At the MACE-MPA-0 (machine-learned potential) level, Mg2Pt2ZnIn (space group P-4m2, no. 115) (at 8 GPa) shows a volume per atom of 18.7 Å3/atom.
According to HSE06, Y4Zn2Al (space group R-3m, no. 166) has a volume per atom of 25.6 Å3/atom.
At the r²SCAN level, LaPtSn2Si (space group I4mm) shows a volume per atom of 23.0 Å3/atom.
According to HSE06+D3, C5H9NSe3S (space group P1, no. 1) has a volume per atom of 13.6 Å3/atom.
At the PBEsol level, LaNi4Sb2 (space group R-3m, no. 166) shows a volume per atom of 17.1 Å3/atom.
At the SevenNet-l3i5 (machine-learned potential) level, Ti2FeCo (space group P4/mmm, no. 123) shows a volume per atom of 13.0 Å3/atom.
According to MACE-MPA-0 (machine-learned potential), Ta3B4 (space group Immm, no. 71) (-1.2% biaxial strain in the (001) plane) has a volume per atom of 10.3 Å3/atom. Measurements on unstrained Ta3B4 (Immm) find a volume of 10.30 Å³/atom (diffraction).
At the PBEsol level, SrCa3Po4 (space group Pm-3m, no. 221) (+1.5% biaxial strain in the (110) plane) shows a volume per atom of 35.6 Å3/atom.
At the PET-OMAD-S (machine-learned potential) level, Hf3Rh5 (space group Pbam, no. 55) shows a volume per atom of 15.8 Å3/atom. Experimentally, it has a volume of 15.90 Å³/atom (diffraction).
According to MACE-MPA-0 (machine-learned potential), Lu2ScAlO6 (space group C2/m, no. 12) (+3% uniaxial strain along [010]) has a volume per atom of 11.5 Å3/atom.
According to r²SCAN, CuSn2Te3 (space group Immm) has a volume per atom of 27.7 Å3/atom.
At the PET-MAD-S 1.6 (machine-learned potential) level, HfTi4N (space group C2/c, no. 15) (+2.4% biaxial strain in the (010) plane) shows a volume per atom of 16.4 Å3/atom.